Computed values

crystal; symmetry; system; experimental value; functional; volume per atom [Å³/atom]
molybdenum diarsenide; C2/m, monoclinic; initial space group C2/m; MoAs2 (C2): volume 16.77 Å³/atom (diffraction); DFT (r2SCAN); 17.0